Simulation summary

Compound; Space group; System; Functional; Remark; Result; experiment
Cr3TiO6; R3; -; PBE; -; "cell parameter a 4.981 Å; c lattice constant 13.94 Å; ρ 4.988 g/cc; mean NN distance 1.973 Å; smallest first-neighbour distance of oxygen 1.962 Å; longest O–neighbour distance in the first coordination sphere 2.083 Å"; -
VNb2TaO10; Pm; uniaxial strain ε = -0.75% along [100]; r2SCAN+D3(BJ); doubtful; effective mass of electrons 1.51 m₀; -
α-quartz germania; -; -; PBEsol; -; E − E(P41212) -7.95 meV/atom; -
Sn2Ni3Ag2; C2/m; uniaxial strain ε = +0.75% along [010]; PET-OMat-S (machine-learned potential); -; mean atomic volume 17.5 Å³/atom; -
Ti5NbC2N2; C2; -2% (001) biaxial strain; r2SCAN; -; "longest N–neighbour distance in the first coordination sphere 2.124 Å; out-of-plane strain ε⊥ for the (001) orientation 1.338 %"; -
Fe6Co2PtNi3; Pm; +1.2% biaxial strain in the (001) plane; EAM (force field); -; "elastic strain energy 0.077 meV/atom; avg. in-plane stress (+ = tension) -0.344 GPa"; -
hcp Ag; P63/mmc; started as hcp; GFN1-xTB (tight binding); -; mean atomic volume 18.9 Å³/atom; volume 17.81 Å³/atom (diffraction)
HfSnO2S; P4/mmm; P = 6 GPa; PBE; -; effective mass of electrons 0.13 m₀; -
NaCuTaNbO6; R3; -; SevenNet-l3i5 (machine-learned potential); -; lowest optical phonon frequency at Γ (imaginary shown as negative) 66.90 cm^-1; -
ordered In0.5Ga0.5N; Pmc2_1; uniaxial strain ∥ [010]: +1.5%, transverse dimensions constant; GFN1-xTB (tight binding); -; lowest optical phonon frequency at Γ (imaginary shown as negative) 68.98 cm^-1; -
orthorhombic CoMnSi; Pnma; sheared by +4.5% between the [010] and [100] axes; PBE; -; "D(E) averaged from about 0.4 eV below to about 0.4 eV above EF 0.654 states/eV per atom; degree of spin polarisation around EF -24.67 %; maximum spin magnetic moment on a single atom 2.920 μB; elastic strain energy 8.397 meV/atom; shear component of the stress tensor 4.974 GPa"; unstrained CoMnSi (Pnma): ordered moment 2.6 μB (for Mn, 4.2 K, neutron diffraction)
WMo; Cmmm; -1.5% biaxial strain in the (010) plane; PW91; -; "D(E) averaged from about 0.2 eV below to about 0.2 eV above EF 0.542 states/eV per atom; ⟨vF⟩ 7.499 10⁵ m/s; avg. in-plane stress (+ = tension) -7.601 GPa"; -
InScO3; P6_3/mmc; P = 3 GPa; LDA; -; computed electronic band gap 2.13 eV; -
RuPtO4; Cmmm; +1.5% uniaxial strain along [010], other dimensions held; PBEsol; -; "mean NN distance 1.961 Å; smallest first-neighbour distance of platinum 2.007 Å; longest Pt–neighbour distance in the first coordination sphere 2.012 Å"; -
ordered WS1.5Se0.5; P3m1; -; PBE+D3(BJ); -; mean atomic volume 18.0 Å³/atom; -
AlBAs2; I212121; -3% uniaxial strain along [001], other dimensions held; LAK; -; effective mass of electrons 0.38 m₀; -